CH7NO (Pbca): theory against experiment

Volume. Calculations give 7.38 Å³/atom with r²SCAN+rVV10. In the lab it is 8.34 Å³/atom (180 K, diffraction).